{"formula": "orthorhombic ordered Ge0.5Si0.5O2", "sg": "Cmmm", "case": "+1.6% biaxial strain in the (001) plane", "xc": "SevenNet-l3i5 (machine-learned potential)", "remark": "without LO-TO splitting", "highest zone-center phonon [cm⁻¹]": 822}
{"formula": "cinnabar HgTe", "case": "-0.5% biaxial strain in the (0001) plane", "xc": "DFT (r2SCAN)", "remark": "without LO-TO splitting", "highest zone-center phonon [cm⁻¹]": 176, "experiment": "HgTe (zinc blende, F-43m): highest zone-centre phonon 116 cm⁻¹ (film, 1.5 K, resonant Raman scattering)"}